Calculated properties

PET-OMat-S (machine-learned potential) predicts that InPt (space group Pm-3m) (remark: without LO-TO splitting) has a highest-frequency Γ mode without LO–TO splitting of 117 cm-1.

PBEsol gives Sn2Ti2SSe7 (space group P3m1) (remark: doubtful: it includes the strain energy of another functional's geometry) a heat of formation of -0.67 eV atom⁻¹.

PBE+D3(BJ) gives VSnS4 (space group P-3m1) a maximum local spin moment of 1.087 μ_B.

PBE predicts that Sn2Hg4Se3Te3 (space group Cm) has an average volume per atom of 27.8 Å^3/atom.

PBE+U predicts that YAgMnO4 (space group Pbcm) has a total magnetic moment per atom of 0.43 μB per atom.

optB88-vdW predicts that Ta3NbC4 (space group I4/mmm) (-2.25% axial strain in the [100] direction) has a DOS near E_F (about ±0.2 eV) of 0.313 states/eV per atom.

PBE predicts that anatase-type ZrO2 (remark: doubtful) has a harmonic mean of the directional hole effective masses of 1.189 mₑ.

PBEsol gives Cd2ZnS2Se (space group Imm2) (-3.6% uniaxial strain along [010], other dimensions held) (remark: doubtful) a one-third of the trace of the high-frequency dielectric tensor of 6.739 and a long-wavelength refractive index n_∞ averaged over polarisation directions of 2.596.

PET-MAD-S 1.6+D3(BJ) (machine-learned potential) predicts that LiCuBr2 (space group P-4m2) (+1.5% equibiaxial strain in (001)) has an average volume per atom of 22.3 Å^3/atom.

LAK gives Ba3HfTi2O9 (space group P4/mmm) (remark: doubtful: it includes the strain energy of another functional's geometry) a heat of formation of -3.54 eV atom⁻¹.

r2SCAN gives In3AlP4 (space group P-43m) a m_e* of 0.14 mₑ.

PBE gives CdSb (space group Fm-3m) an average volume per atom of 27.1 Å^3/atom. When CdSb (Pbca) is measured, the volume is 28.46 Å³/atom (diffraction).

HSE06@PBE gives an isolated sheet of InGaSSe (isotropic in-plane strain of +0.5%) an EA of 4.32 eV.

r2SCAN gives La2BiAlO6 (space group P-6m2) (remark: doubtful) a m_e* of 2.89 mₑ.

MACE-MPA-0 (machine-learned potential) gives PbGeO4 (space group Cmmm) an average volume per atom of 12.1 Å^3/atom.

PET-MAD-S 1.6 (machine-learned potential) predicts that Ti2NbVSi4 (space group Pmmm) has an average volume per atom of 14.3 Å^3/atom.

PBEsol gives CuAl2-type Zr2Ni (-4.5% axial strain in the [100] direction) a DOS near E_F (about ±0.2 eV) of 1.077 states/eV per atom.

PBEsol predicts that MgScGe2 (space group Amm2) (+1.6% equibiaxial strain in (001)) has a DOS near E_F (about ±0.2 eV) of 0.474 states/eV per atom, a mean Fermi speed of 4.146 10⁵ m/s, a strain energy of 5.095 meV per atom and a mean in-plane stress σ_∥ (positive = tensile) of 2.722 GPa.

PBEsol gives Ga3Al (space group P4/mmm) (remark: without LO-TO splitting) a highest-frequency Γ mode without LO–TO splitting of 237 cm-1.

PET-MAD-S 1.6 (machine-learned potential) predicts that spinel Co3S4 (uniaxial [001] strain of +1.6%, laterally clamped) has a strain energy of 2.632 meV per atom and a stress along the uniaxial loading direction (positive for tension) of 3.609 GPa.

SCAN gives Ti4MoC5 (space group R-3m) a DOS near E_F (about ±0.2 eV) of 0.225 states/eV per atom.

r2SCAN gives PbTi2SnO6 (space group P4/mmm) a heat of formation of -2.43 eV atom⁻¹.

r2SCAN gives CoAl (space group Pm-3m) (at the lattice parameters of RuAl) a calculated band gap of 0.00 eV. Experiment gives unstrained CoAl (Pm-3m) a band gap of 0 eV (metallic, no gap).

PBE gives GeSn5N8 (space group I-4) a density ρ of 6.297 g/cm3, a mean distance to the closest neighbouring atom of 1.996 Å, a cell parameter a of 7.479 Å, a c lattice constant of 7.337 Å and a ⟨d_NN⟩ (Sn site, 4-fold coordination) of 2.070 Å.